Simulation summary

Formula	Space group	System	lab value	Functional	Remark	Result
CoVGe	Pnma	(001) in-plane biaxial strain of -2.4%, no out-of-plane cell relaxation	-	PBEsol	-	theoretical E_gap 0.00 eV
Zn2MgBa	R3m	-	-	LDA	-	electronic DOS in a window of about ±0.2 eV centered on the Fermi energy 0.741 states/eV per atom; average vF 3.989 10⁵ m/s
Ir2Ta	Cmcm	-	-	BLYP	doubtful: it includes the strain energy of another functional's geometry	formation enthalpy -0.59 eV atom⁻¹
SiCl3	R-3	-0.8% biaxial strain in the (0001) plane	-	HSE12	-	theoretical E_gap 6.78 eV
In2O3	C2/m	at 8 GPa	In2O3 (cubic, Ia-3) at ambient pressure: electron mass 0.3 m_e	r2SCAN	-	electron effective mass m* 0.18 m0
LuPo (lutetium polonide)	P63/mmc	-	-	WC	-	electronic DOS in a window of about ±0.2 eV centered on the Fermi energy 0.695 states/eV per atom; G_VRH 26.95 GPa; E_VRH 70.15 GPa; C11 88.44 GPa; C12 41.36 GPa; C13 43.04 GPa
O3-ScNaO2	R-3m	-	-	MVS	-	electron effective mass m* 1.14 m0
Ni2MnRhSe8	C2/m	-	-	sX-LDA	not the ground state	net spin moment 0.23 μ_B/atom
Sr2Cu2SiGe5	Amm2	-	-	PBEsol	-	electronic DOS in a window of about ±0.2 eV centered on the Fermi energy 0.215 states/eV per atom
CoMoTiMn	P4mm	-	-	PET-OMat-S (machine-learned potential)	-	softest optical mode frequency at q = 0 (negative if unstable) 154.7 1/cm
β-brass (ZnCu)	-	biaxial ε∥ = -1.5%, (111) plane	-	WC	-	electronic DOS in a window of about ±0.2 eV centered on the Fermi energy 0.240 states/eV per atom; average vF 13.07 10⁵ m/s; ΔE vs. the undeformed cell 5.580 meV atom⁻¹; ⟨σ∥⟩ (tension positive) -4.646 GPa
4H-elemental silver	P63/mmc	under uniaxial strain of -3% in the [0001] direction	unstrained Ag (P63/mmc): a = 2.886, c = 10 Å (diffraction)	r2SCAN	doubtful: the k-mesh, or the interpolation on it, may be too coarse	unit-cell edge length c 9.285 angstrom; mean NN distance 2.870 angstrom; smallest first-neighbour distance of silver 2.870 angstrom; d_max from Ag to its first coordination shell 2.924 angstrom
Al4Fe5Cr	P4/mmm	-	-	PBEsol	-	largest single-site spin moment (m_max) 0.702 Bohr magnetons
Ag3Na2RbP2	R-3m	-	-	PBEsol+D3(BJ)	-	formation enthalpy -0.27 eV atom⁻¹
wurtz-kesterite ZnAg2SiS4	-	under uniaxial strain of +1.5% in the [001] direction	unstrained ZnAg2SiS4 (Pc): optical gap 3.28 eV (at an unstated temperature, by diffuse reflectance spectroscopy)	GLLB-SC	-	theoretical direct band gap 3.330 eV
Cs4F3Br	Pmmm	-	-	vdW-DF-cx	-	formation enthalpy -2.73 eV atom⁻¹